DFT results

rev-vdW-DF2 predicts that PAsO4 (No. 62) has a mean electron effective mass of 1.17 electron masses.

In experiments on SnTe (Fm-3m), the volume is 31.45 Å³/atom (diffraction). PET-OMat-S (machine-learned potential) gives rock-salt SnTe (Fm-3m) a volume of 32.8 Å³ per atom.

When In0.5Ga0.5N (alloy, wurtzite, P63mc) is measured, the band gap is 1.75 eV (film, 295 K, optical absorption). GGA-PBEsol gives InGaN2 (indium gallium nitride) (No. 156) (lattice fixed to that of InScN2) (remark: doubtful: the gap is so narrow that the bands may be crossed or inverted) a calculated band gap of 0.03 eV.

GGA-PBEsol gives Sr2BiTaO6 (strontium bismuth tantalum oxide) (No. 14) a volume of 14.7 Å³ per atom.

GGA-PBE predicts that TiMoN2 (titanium molybdenum nitride) (No. 187) (+2% biaxial strain in (0001), no Poisson relaxation) has a density of states within about 0.2 eV of the Fermi level of 0.372 states/eV per atom and a mean Fermi velocity of 1.969 10⁵ m/s.

GGA-PBEsol predicts that HfZr2TiO8 (C222) (+1% biaxial strain in the (001) plane) has a mean electron effective mass of 0.85 electron masses.

GGA-PBE gives HfVO4 (hafnium vanadium oxide) (No. 123) (remark: doubtful: it includes the strain energy of another functional's geometry) a formation energy of -2.72 eV per atom.

GGA-PBEsol gives PbRuO3 (lead ruthenium oxide) (No. 140) a density of states within about 0.2 eV of the Fermi level of 0.617 states/eV per atom, a spin polarisation near the Fermi level of -35.40 % and a largest spin moment on one atom of 0.704 μB.

WC gives Co2CrSi Heusler alloy a density of states within about 0.2 eV of the Fermi level of 0.556 states/eV per atom, a mean Fermi velocity of 1.940 10⁵ m/s, a spin polarisation near the Fermi level of 99.04 % and a largest spin moment on one atom of 1.957 μB.

PET-OMat-S (machine-learned potential) gives GeSi6C (Pm) (+2% biaxial strain in the (010) plane) an energy relative to the unstrained cell of 9.378 meV/atom and a mean in-plane stress, positive in tension of 4.084 GPa.

PBE0@PBE predicts that SiC3 (No. 160) ((0001)-plane biaxial strain: +1.5%) has a calculated smallest direct gap of 4.940 eV.

HSE gives Zr2HfO6 (zirconium hafnium oxide) (No. 164) (10 GPa) a calculated smallest direct gap of 5.427 eV.

GGA-PBEsol predicts that Pt2GeSi (Pmc21) has a volume of 15.6 Å³ per atom.

PBE+U predicts that LiEuP (Pnma) has a volume of 21.1 Å³ per atom.

GGA-PBE gives spinel MnIn2O4 (+1.5% biaxial strain in (001), no Poisson relaxation) a lowest optical phonon at the zone centre (negative if imaginary) of 79.17 cm⁻¹.

PET-OMat-S (machine-learned potential) gives intermetallic FePtNi6 (No. 123) ((001)-plane biaxial strain: -1.5%) a volume of 11.4 Å³ per atom.

SevenNet-l3i5 (machine-learned potential) predicts that intermetallic Sc2ZnPb (No. 123) has a lowest optical phonon at the zone centre (negative if imaginary) of 74.00 cm⁻¹.

PET-OMat-S+D3(BJ) (machine-learned potential) gives SnGa2O4 (tin gallium oxide) (No. 40) a volume of 15.1 Å³ per atom.

GGA-PBEsol predicts that LiCaSb (P4/nmm) (+3% biaxial strain in the (001) plane) has a lowest optical phonon at the zone centre (negative if imaginary) of 79.45 cm⁻¹.

SCAN gives a sheet of PbI2 (lead iodide) an ionization potential of 6.57 eV.

DFT-LDA predicts that a sheet of Bi2AsSb3Se4Te5 (-2.4% uniaxial strain along a shortest lattice vector) has a transverse strain in the plane of 0.577 %.

GGA-PBEsol gives a sheet of BiSbTe3 (biaxial strain ε_∥ = -1%) a mean distance to the nearest neighbour of 3.005 Å, a height between the outermost atoms of 7.515 Å, a shortest distance from Bi to its first shell of neighbours of 3.047 Å and a longest distance from Bi to its first shell of neighbours of 3.193 Å.

GGA-PBEsol predicts that intermetallic IrCo (No. 166) (uniaxial [0001] strain of +2.4%) has a volume of 12.7 Å³ per atom.

GGA-PBE predicts that intermetallic Tb3Mn8Sn4 (No. 186) has a lattice constant a of 9.092 Å and a lattice constant c of 7.728 Å.